[SOGGA11] Al₃NiPtRu in #99: average volume per atom = 14 Å³ per atom
[DFT (PBEsol)] InZn₂LaMg in #119: average volume per atom = 22 Å³ per atom
[PET-OMAD-S (machine-learned potential)] NbHf₃C₄ in #221: average volume per atom = 12 Å³ per atom
[PET-MAD-S 1.6 (machine-learned potential)] Al₂PAs in #156: average volume per atom = 22 Å³ per atom
[PET-MAD-S 1.6 (machine-learned potential)] chalcopyrite InCuS₂, -1% isotropic strain within the (100) plane: average volume per atom = 21 Å³ per atom [measured: unstrained InCuS2 (I-42d): volume = 21.04 Å³/atom (diffraction)]
[MACE-MPA-0 (machine-learned potential)] ZrTiSb in #107: average volume per atom = 20 Å³ per atom
[DFT (PBEsol)] CsK2Rb2F5 in C2/m, -1% uniaxial strain along [001]: average volume per atom = 21 Å³ per atom
[DFT (r2SCAN)] Zn₂MgSrF₈ in #65, +0.8% isotropic strain within the (001) plane: average volume per atom = 13 Å³ per atom
[DFT (PBEsol)] NbP in I41md: average volume per atom = 16 Å³ per atom
[PET-OMat-S+D3(BJ) (machine-learned potential)] OsSi₄P₄ in #1, [010] axis strained uniaxially by +1.5%: average volume per atom = 17 Å³ per atom
[SevenNet-l3i5 (machine-learned potential)] PtPd₂V in #123, -0.8% isotropic strain within the (100) plane: average volume per atom = 15 Å³ per atom
[DFT (LDA)] RhKF₆ in #148: average volume per atom = 13 Å³ per atom
[DFT (r2SCAN)] MnHfF6 in R-3 (remark: doubtful: the cell may not be fully relaxed): average volume per atom = 17 Å³ per atom
[DFT (PBEsol)] Au₂LaSrP₂ in #164: average volume per atom = 22 Å³ per atom
[DFT (r2SCAN)] Ba2SrCaTe4 in Cmmm: average volume per atom = 40 Å³ per atom
[PET-OMat-S+D3(BJ) (machine-learned potential)] CaSrO₂ in #166: average volume per atom = 15 Å³ per atom
[hybrid DFT (HSE06)] GaNaO₂ in #122: average volume per atom = 13 Å³ per atom [measured: GaNaO2 (Pna21): volume = 13.12 Å³/atom (diffraction)]
[DFT (PBEsol)] Co2Ni3Cu in P4/mmm: average volume per atom = 11 Å³ per atom
[r2SCAN+rVV10] Al₂SrO₄ in #227: average volume per atom = 12 Å³ per atom [measured: Al2SrO4 (P21): volume = 13.71 Å³/atom (diffraction)]
[hybrid DFT (HSE06)] Al₅InP₆ in #156: average volume per atom = 21 Å³ per atom
[HISS] Au₇V in #225: average volume per atom = 18 Å³ per atom
[revTPSS] Al₂In₄PSb₅ in #156: average volume per atom = 31 Å³ per atom
[PET-OMat-S (machine-learned potential)] In₃Sc₆PN₂ in #12: average volume per atom = 19 Å³ per atom
[WC] Zn₅HgTe₆ in #156: average volume per atom = 29 Å³ per atom
[PET-MAD-S 1.6 (machine-learned potential)] ScCuSe₂ in #156: average volume per atom = 24 Å³ per atom
[DFT (PBEsol)] HgMn₄SeTe₄ in #82 (remark: not the ground state): average volume per atom = 30 Å³ per atom
[BLYP+D3] antifluorite SnCa₂, [001] axis strained uniaxially by -2%: average volume per atom = 34 Å³ per atom
[MS-B86bl] AlCo₃Zr₂ in #166: average volume per atom = 14 Å³ per atom
[BEEF-vdW] InSc₂LaN in #123: average volume per atom = 21 Å³ per atom
[WC] Ti2MoNi in P4/mmm: average volume per atom = 14 Å³ per atom
[MACE-MPA-0 (machine-learned potential)] TiW₂ in #63: average volume per atom = 16 Å³ per atom
[DFT (PBEsol)] Al2Te5 in I4/m: average volume per atom = 30 Å³ per atom